Simulation summary

| Crystal | Space group | Case | Method | Remark | Result | measured |
|---|---|---|---|---|---|---|
| LaBiO2Te | I4mm | - | DFT (r2SCAN) | - | enthalpy of formation -2.11 eV/atom | - |
| hexagonal HfPtNiGa | P-6m2, no. 187 | - | DFT (PBEsol) | - | enthalpy of formation -0.81 eV/atom | - |
| rhombohedral ordered Mg0.75Zn0.25Se | R-3m, no. 166 | - | DFT (r2SCAN) | - | electron band mass 0.28 mₑ | - |
| VPt3 | Fmmm | - | PBEsol+DMFT | - | maximum dynamically screened moment of a d shell in the paramagnetic state 0.640 μ_B; maximum equal-time d-shell moment 1.972 μ_B; QP mass enhancement 1.401 | - |
| monoclinic ordered MgSiP0.5SbAs0.5 | C2, no. 5 | - | hybrid DFT (HSE06) | - | enthalpy of formation -0.24 eV/atom | - |
| hexagonal Hf2Nb2Al3 | P6/mmm, no. 191 | with the lattice vectors of Hf2Zr2Al3 | BLYP | - | mean density of states in a window of roughly ±0.2 eV centred on EF 0.875 states/eV per atom | - |
| ilmenite NiTiO3 | R-3 | -0.5% uniaxial strain along [0001] | hybrid DFT (HSE06) | not the ground state | total magnetic moment per atom 0.40 μ_B/atom | unstrained NiTiO3 (R-3): saturation moment per atom 0.446 μB (in a saturating field, 1.5 K, pulsed-field magnetisation) |
| rhombohedral GaAl2B2Sb5 | R3m, no. 160 | - | DFT (LDA) | - | volume per atom 23.9 Å^3/atom | - |